Calculated properties

crystal & symmetry & system & method & remark & result & expt. \\
\hline
MnZr2Mg2 & I4/mmm, #139 & uniaxially strained by -3% along [110], zero transverse strain & r2SCAN & - & mean NN distance 2.822 Å; minimum distance from Zr to its nearest neighbors 2.655 Å; longest Zr bond length in the first coordination shell 2.709 Å & - \\
orthorhombic PbCl2 & - & sheared by +0.75% between the [010] and [100] axes & DSH & - & calculated direct band gap 5.808 eV & unstrained PbCl2 (orthorhombic, Pnma): band gap = 4.88 eV (298 K) \\
Cu6CaSi2 & P4/mmm, #123 & - & PET-OMAD-S (machine-learned potential) & without LO-TO splitting & ω_max(Γ) 389 cm^-1 & - \\
Al4Co2RhRu & I4/mmm, #139 & - & HSE06 & - & volume 12 Å³ per atom & - \\
Hf3S2Se2Te2 & P3m1, #156 & sheared by +1.8% between the [1-100] and [0001] axes & LDA & - & electronic DOS in a window of about ±0.2 eV centered on the Fermi energy 0.232 states/eV per atom & - \\
GaLaO3 & Imma, #74 & - & MACE-MPA-0 (machine-learned potential) & - & volume 12 Å³ per atom & GaLaO3 (Pnma): volume = 11.74 Å³/atom (diffraction) \\
CdCu2SiSe2Te2 & C2, #5 & uniaxially strained by -3% along [001], zero transverse strain & r2SCAN & - & hole effective mass m_h* harmonically averaged over directions 0.242 m_e; E_strain 6.213 meV atom⁻¹; uniaxial stress (+ tensile, − compressive) -2.579 GPa & - \\
Ta2CN & P3m1, #156 & - & revTPSS & doubtful: it includes the strain energy of another functional's geometry & enthalpy of formation -0.3 eV atom⁻¹ & - \\
GaFe6Ta & P4/mmm, #123 & - & WC & doubtful: it includes the strain energy of another functional's geometry & enthalpy of formation -0.1 eV atom⁻¹ & - \\
Hg3Cd3Zn2Se2Te6 & P1, #1 & - & PBEsol & doubtful: the gap is so narrow that the bands may be crossed or inverted & calculated direct band gap 0.017 eV & - \\
Al5Ni2La & Immm, #71 & - & MACE-MPA-0 (machine-learned potential) & - & enthalpy of formation -0.6 eV atom⁻¹ & - \\
Pt3TiS3Se5 & P3m1, #156 & - & r2SCAN+D3(BJ) & - & enthalpy of formation -0.7 eV atom⁻¹ & - \\
Co8HfMg3 & P3m1, #156 & - & r2SCAN & - & magnetization M 0.9 μB per atom & - \\
NbMo2S4 & C2/m & - & r2SCAN & - & enthalpy of formation -0.9 eV atom⁻¹ & - \\
Mn4Co3Fe2 & C2/m, #12 & in the Fe2Co3Pt4 lattice & HSE06 & - & calculated E_gap 0.0 eV & - \\
PbTi2LiO6 & C2/c, #15 & - & r2SCAN & - & calculated E_gap 0.0 eV & - \\